We ran PBE0@PBE on the (010) surface of Al3BP4 (Cm) (9.3 Å film) and found that its ionization energy is 6.3 eV.

When the (111) facet of antifluorite Li2S (thickness t = 16.4 Å) is calculated with HSE06@PBE, the ionization energy is 5.3 eV.

When a free-standing 2D crystal of PtZrSe2Te2 (Pm) (1 layer thick) is calculated with r²SCAN+rVV10 (remark: doubtful), the ionization energy is 5.0 eV.

When a sheet of Ge2SSe (Pmc21) (2 layers) is calculated with optB86b-vdW, the ionization energy is 4.9 eV. When Ge2SSe (alloy, Pnma) is measured, the ionisation energy is 5.6 eV (XPS).